Simulation summary

At the PBEsol level, hexagonal Al<sub>3</sub>TaHfC<sub>4</sub> [P-6m2] (-1.6% [1-100] uniaxial strain) shows an average DOS within approximately ±0.4 eV of the Fermi level of 0.134 states/eV per atom, a strain energy of 3.055 meV/atom and a uniaxial tensile stress (negative in compression) of -5.579 GPa.
According to AM05, orthorhombic GaCu<sub>3</sub>Ni<sub>3</sub>Ta [Pmmm] has a volume of 12 Å^3/atom.
At the AM05 level, η-InCu<sub>2</sub> [P6<sub>3</sub>/mmc] shows a volume of 15 Å^3/atom.
At the r²SCAN level, monoclinic SnBaS<sub>2</sub> [P2<sub>1</sub>/c] shows a minimum first-shell distance around Ba of 3.170 Å and a maximum first-shell bond length around barium of 3.236 Å.
According to rev-vdW-DF2, beta-SnSe [Cmcm] (-3% uniaxial strain along [100]) has a volume of 26 Å^3/atom. Experiment gives unstrained SnSe (Fm-3m) a volume of 27.27 Å³/atom (diffraction).
According to PET-OMat-S (machine-learned potential), hexagonal CrHfN<sub>2</sub> [P-6m2] has a lowest optical-branch frequency at the BZ center (negative for an imaginary mode) of 185.8 1/cm.
At the PBE+D3(BJ) level, rhombohedral antimony tritelluride [R-3m] ((0001) plane strained biaxially by +2%, remaining dimensions unchanged) shows a lowest optical-branch frequency at the BZ center (negative for an imaginary mode) of 48.92 1/cm.
At the PBEsol level, ε-tantalum(III) nitride [P-62m] (+1% equibiaxial strain in (0001)) shows a lattice strain Δd/d<sub>0</sub> of the (0001) planes of -0.508 %.